We ran DFT-r2SCAN on Sr5Zn2Bi intermetallic (I4/mcm) and found that its logarithmic derivative of the magnetic moment with respect to volume is 0.02 and its modulus of hydrostatic compression is 24.6 GPa.
We ran DFT-r2SCAN on Y3Co7Al2 intermetallic (R-3m) and found that its logarithmic derivative of the magnetic moment with respect to volume is 1.30 and its modulus of hydrostatic compression is 116 GPa.
We ran DFT-r2SCAN on V3Ni (Pm-3n) and found that its logarithmic derivative of the magnetic moment with respect to volume is 7.33 and its modulus of hydrostatic compression is 202 GPa.
When SrFeGa3 intermetallic (Pm-3m) is calculated with DFT-r2SCAN, the logarithmic derivative of the magnetic moment with respect to volume is 1.64 and the modulus of hydrostatic compression is 66.1 GPa.
We ran DFT-r2SCAN on Ba17Sr12 intermetallic (R3m) and found that its logarithmic derivative of the magnetic moment with respect to volume is 0.18 and its modulus of hydrostatic compression is 9.2 GPa.
When La6GaAl intermetallic (I4/mmm) is calculated with DFT-r2SCAN, the logarithmic derivative of the magnetic moment with respect to volume is 1.28 and the modulus of hydrostatic compression is 33.8 GPa.
We ran DFT-r2SCAN on Nb6CoAl intermetallic (Pm-3) and found that its logarithmic derivative of the magnetic moment with respect to volume is 2.30 and its modulus of hydrostatic compression is 176 GPa.
When MnSi (P21/c) is calculated with DFT-r2SCAN, the logarithmic derivative of the magnetic moment with respect to volume is 1.02 and the modulus of hydrostatic compression is 182 GPa. As measured, MnSi (P213) has a bulk modulus of 167 GPa (X-ray diffraction in a diamond anvil cell).